1. NiRh5 [P4/mmm, tetragonal], (110) surface plane, film thickness 5.7 Å: BEEF-vdW (remark: doubtful) density of states N(E) averaged over approximately E_F ± 0.2 eV 1.761 states/eV per atom
2. RuCuAl3 [I4mm], neutral Ru-on-Cu antisite, 25-atom cell: DFT-r2SCAN average outward movement of the atoms coordinating the defect site -0.012 Å, maximum host-atom displacement 0.057 Å
3. Co2Ni8Zn [C2/m]: SevenNet-l3i5 (machine-learned potential) V/N 11 A^3/atom
4. InAlBP3 [Imm2], (010) surface, 5.5 Å film: DFT (LDA) (remark: doubtful) workfunction 5.0 eV
5. SiBiTe3 [R-3, rhombohedral]: sX-LDA computed VBM–CBM gap 1.1 eV; vs experiment: band gap = 0.25 eV (infrared absorption edge)
6. K2ScTlCl6 [R3], Rb substituting for K (site 1 of 2), 1 in 8: AM05 (remark: doubtful: it includes the strain energy of another functional's geometry) substitution energy -0.1 eV
7. TlCaTeI [R3m, rhombohedral], I_i^0 defect, 28 atoms per supercell: v2-sregTM (remark: doubtful) net magnetic moment of the simulation cell (spin only) 0.221 μ_B, largest on-site spin moment 0.050 μ_B
8. AuPd2Ca4 [R-3m, rhombohedral]: DFT-HSE06 density of states N(E) averaged over approximately E_F ± 0.2 eV 0.367 states/eV per atom